DFT results

Compound  Space group  Theory  Remark  Highest-frequency Γ mode without LO–TO splitting [1/cm]  experiment
monoclinic Cu₂Ta₄O₁₁  C2/c, no. 15  DFT-r2SCAN  without LO-TO splitting  907  -
orthorhombic KPbPS₄  Pnma, no. 62  r2SCAN+rVV10  has imaginary modes; without LO-TO splitting  573  -
monoclinic MnZrSe₄  C2/m, no. 12  r2SCAN+rVV10  without LO-TO splitting  265  -
L12 TiPd3  Pm-3m  DFT-r2SCAN  without LO-TO splitting  214  -
orthorhombic bismuth metasilicate  Cmc2₁, no. 36  DFT-r2SCAN  without LO-TO splitting  1031  -
6H-Ba₃YRu₂O₉  -  DFT-r2SCAN  without LO-TO splitting  792  -
orthorhombic PbHfS₃  Pnma, no. 62  DFT-r2SCAN  without LO-TO splitting  333  -
rhombohedral ZnNi₃O₇  R-3, no. 148  r2SCAN+U  without LO-TO splitting  709  -
orthorhombic AgNb₃O₈  Ibam, no. 72  DFT-r2SCAN  without LO-TO splitting  835  -
hexagonal Zr₅Sn₃  P6₃/mcm, no. 193  DFT-r2SCAN  without LO-TO splitting  272  -
monoclinic K₅NaCe₂(SO₄)₆  C2/m, no. 12  r2SCAN+U  without LO-TO splitting  1232  -
tetragonal AlPTe₄  P-42c, no. 112  r2SCAN+rVV10  without LO-TO splitting  382  -
orthorhombic BaMo₂O₅(SeO₃)₂  Cmc2₁, no. 36  DFT-r2SCAN  without LO-TO splitting  969  -
C8H2Mn2O6  R-3  r2SCAN+rVV10  without LO-TO splitting  3194  -
B20 PtAl  P213  DFT-r2SCAN  without LO-TO splitting  340  -
langasite-type Ba₃Ga₂Ge₄O₁₄  -  DFT-r2SCAN  without LO-TO splitting  836  -
lukechangite-(Ce) (Na₃Ce₂(CO₃)₄F)  -  r2SCAN+U  has imaginary modes; without LO-TO splitting  1494  -
Ag2HgSnSe4  Pmn21  r2SCAN+rVV10  without LO-TO splitting  236  -
monoclinic STO (SrTiO₃)  P2₁/m, no. 11  DFT-r2SCAN  without LO-TO splitting  841  SrTiO3 (cubic perovskite, Pm-3m): highest zone-centre phonon = 546 cm⁻¹ (earlier experimental reports)
YAgSiS4  P21/m  DFT-r2SCAN  has imaginary modes; without LO-TO splitting  581  -
orthorhombic zirconium monogermanide (ZrGe)  Pnma, no. 62  DFT-r2SCAN  without LO-TO splitting  255  -
U3Sb4  I-43d  r2SCAN+rVV10  has imaginary modes; without LO-TO splitting  148  -
orthorhombic Sr₂PdO₄  Pbam, no. 55  DFT-r2SCAN  without LO-TO splitting  568  -
trigonal Y₂ScN₃  P-3m1, no. 164  DFT-r2SCAN  without LO-TO splitting  604  -